When PbSrBa₂Te₄ in P2/m is calculated with PBEsol, the volume per atom is 38.3 A^3/atom. When SiN2 in Pa-3 (-2.4% uniaxial strain along [001]) is calculated with GFN1-xTB (tight binding), the volume per atom is 7.6 A^3/atom. When chalcopyrite GaAgS₂ is calculated with MACE-MPA-0+D3(BJ) (machine-learned potential), the volume per atom is 21.3 A^3/atom. When GaAgS2 (I-42d) is measured, the volume is 21.15 Å³/atom (diffraction). When C₈H₄As₂ in P2₁/c is calculated with r²SCAN+D4, the volume per atom is 14.7 A^3/atom.